zinc-blende gallium arsenide by r2SCAN => volume 22.7 Å³ per atom [expt.: volume = 22.59 Å³/atom (diffraction)]
ordered Ge₁.₅Si₁.₅N₄ in R3, no. 146, -0.5% equibiaxial strain in (0001) by PBE => volume 10.6 Å³ per atom
copper gold chloride Cu₂AuCl₃ in P3̄m1, no. 164 by PBEsol => volume 17.1 Å³ per atom
Si₆C in R3m, no. 160, under uniaxial strain of -2.25% in the [112̄0] direction by PBEsol => volume 16.9 Å³ per atom
intermetallic Pt₂NiAg₂Cu₇ in Pmmm, no. 47, P = 12 GPa by EAM (force field) => volume 11.9 Å³ per atom
magnesium tin nitride in Ima2, no. 46 by PBE => volume 17.4 Å³ per atom
rhombohedral germanium telluride, P = 6 GPa by r2SCAN => volume 24.6 Å³ per atom [expt.: GeTe (Fm-3m) at ambient pressure: volume = 27.16 Å³/atom (diffraction)]
palladium selenide Pd₇Se₂ in P2₁/c, no. 14 by PBEsol => volume 15.3 Å³ per atom [expt.: volume = 15.46 Å³/atom (diffraction)]